[r2SCAN+rVV10] TiNb3Te3I5 (Cm): shear modulus = 18 GPa, Young's modulus = 45 GPa
[r2SCAN meta-GGA] orthorhombic NiGe (Pnma): shear modulus = 70 GPa, Young's modulus = 182 GPa
[r2SCAN meta-GGA] Gd2MoO6 (C2/c): shear modulus = 55 GPa, Young's modulus = 142 GPa
[r2SCAN+U] Sc2WO6 (P42/mnm): shear modulus = 95 GPa, Young's modulus = 246 GPa
[r2SCAN meta-GGA] ordered Ga0.5Al0.5SeBr (Pm): shear modulus = 10 GPa, Young's modulus = 24 GPa
[r2SCAN+rVV10] Sr2LaO3 (I4/mmm): shear modulus = 62 GPa, Young's modulus = 158 GPa
[r2SCAN meta-GGA] α-Zn3V2O8: shear modulus = 52 GPa, Young's modulus = 138 GPa
[r2SCAN+U] NiCrO3 (P-1): shear modulus = 100 GPa, Young's modulus = 257 GPa
[r2SCAN meta-GGA] ScAsS (P3m1): shear modulus = 26 GPa, Young's modulus = 64 GPa
[r2SCAN+U] Fe2GeO5 (Imm2): shear modulus = 71 GPa, Young's modulus = 181 GPa
[DFT (PBEsol)] ZrRhAs (F-43m): shear modulus = 63 GPa, Young's modulus = 168 GPa
[r2SCAN meta-GGA] TlGe2PTe4 (R3m): shear modulus = 20 GPa, Young's modulus = 48 GPa
[DFT (PBEsol)] VWFeCoSi2 (Pmc21): shear modulus = 125 GPa, Young's modulus = 323 GPa
[r2SCAN+rVV10] ZnSe (Amm2): shear modulus = 25 GPa, Young's modulus = 65 GPa [measured: ZnSe (F-43m): shear modulus 29.1 GPa, Young's modulus 68.9 GPa]
[r2SCAN meta-GGA] Mg4Pt7Ga6 (Im-3m): shear modulus = 49 GPa, Young's modulus = 131 GPa
[DFT (PBEsol)] Ti4RhN2 (I4/mmm): shear modulus = 99 GPa, Young's modulus = 259 GPa
[r2SCAN meta-GGA] Cd2Si3Se7S (P1): shear modulus = 16 GPa, Young's modulus = 42 GPa
[r2SCAN meta-GGA] Nb2Mn3Ni (P63/mmc): shear modulus = 94 GPa, Young's modulus = 228 GPa
[r2SCAN meta-GGA] HfTi5N6 (C2/m): shear modulus = 188 GPa, Young's modulus = 462 GPa
[r2SCAN+rVV10] PdS2 (P21/c): shear modulus = 25 GPa, Young's modulus = 63 GPa
[r2SCAN+U] Cs2Mo4O13 (R3): shear modulus = 21 GPa, Young's modulus = 52 GPa
[r2SCAN meta-GGA] Pa3O8 (P-62m): shear modulus = 53 GPa, Young's modulus = 144 GPa
[r2SCAN meta-GGA] MgHfO3 (R3c): shear modulus = 98 GPa, Young's modulus = 247 GPa
[r2SCAN+U] Ti2NbO3 (P-62m): shear modulus = 117 GPa, Young's modulus = 293 GPa
[r2SCAN meta-GGA] IrGaSi6 (R-3m): shear modulus = 54 GPa, Young's modulus = 139 GPa
[r2SCAN meta-GGA] Mg2NiO3 (P-3m1): shear modulus = 124 GPa, Young's modulus = 302 GPa
[r2SCAN+rVV10] V7SbO20 (P1): shear modulus = 44 GPa, Young's modulus = 105 GPa
[r2SCAN meta-GGA] Gd2O2Te (I4/mmm): shear modulus = 41 GPa, Young's modulus = 106 GPa
[r2SCAN+rVV10] CoIr2SeS3 (R-3m): shear modulus = 53 GPa, Young's modulus = 137 GPa
[r2SCAN meta-GGA] LuCoGe (P-62m): shear modulus = 73 GPa, Young's modulus = 178 GPa
[r2SCAN+rVV10] Bi2SiTe4 (R-3m): shear modulus = 23 GPa, Young's modulus = 55 GPa
[r2SCAN+U] CaCuPt2O6 (Cmmm): shear modulus = 61 GPa, Young's modulus = 166 GPa